According to r²SCAN, MgO4Rh2 [I41/amd] has a cell length a of 6.046 Å and a lattice parameter c of 8.554 Å. At the optB88-vdW level, the (010) surface of WZrSi2 [Pmc21] (10.0 Å film) (remark: doubtful: it includes the strain energy of another functional's geometry) shows a surface formation energy of 1.92 J/m^2. At the r2SCAN+D3(BJ) level, a two-dimensional crystal of In4SSe2Te [Cm] (2-layer-thick film) (remark: doubtful) shows an E_vac − E_CBM of 4.18 eV. At the LDA level, a substitutional Zr impurity at the Hf site (Zr(Hf)) (3-fold site) in C5Hf8 [R-3m] (1/16 substitution) (remark: doubtful: it includes the strain energy of another functional's geometry) shows a substitution energy of 0.08 eV. According to r²SCAN, a substitutional Sb impurity at the Sn site (Sb(Sn)) (9-fold site) in NaSn5 [P-421m] (1/20 substitution) (remark: doubtful) has a substitution energy of -0.07 eV. At the PBE level, a substitutional N impurity at the O site (N(O)) (3-fold site) in monoclinic BaBiO3 [C2/m] (x_N = 4.17%) shows a density of electronic states g(E) within roughly 0.4 eV on either side of the Fermi level of 0.142 states/eV per atom. At the r²SCAN level, CFKO3Sr(11-20) [P-6m2] (t_film = 7.8 Å) shows a valence band maximum below the vacuum level of 5.67 eV. According to PET-OMat-S (machine-learned potential), a substitutional Pt impurity at the Cu site (Pt(Cu)) in θ-CuGa2 (1/8 substitution) has a substitution energy of -1.27 eV. At the LAK level, cubic K3Sb(110) (t_film = 17.4 Å) (remark: doubtful: the cells may differ in a second way, such as a distortion that only some of them made, so their differences needn't come from the stated change) shows a calculated energy band gap of 0.75 eV. As measured, K3Sb (cubic, Fm-3m) has a band gap of 1.4 eV (p-type photocathode). According to PBEsol+D3(BJ), the (11-20) surface of BeCdZnSe3 [P3m1] (4.0 Å film) has an E_vac − E_CBM of 3.55 eV. At the revPBE level, L12 Ag3Mg(111) [Pm-3m] (t_film = 9.4 Å) (remark: doubtful: it includes the strain energy of another functional's geometry) shows a surface formation energy of 0.67 J/m^2. According to HSE06, AsNb(100) [I41md] (t_film = 6.9 Å) has a calculated energy band gap of 0.00 eV. As measured, bulk AsNb (I41md) has a band gap of 0 eV (a metal, no gap).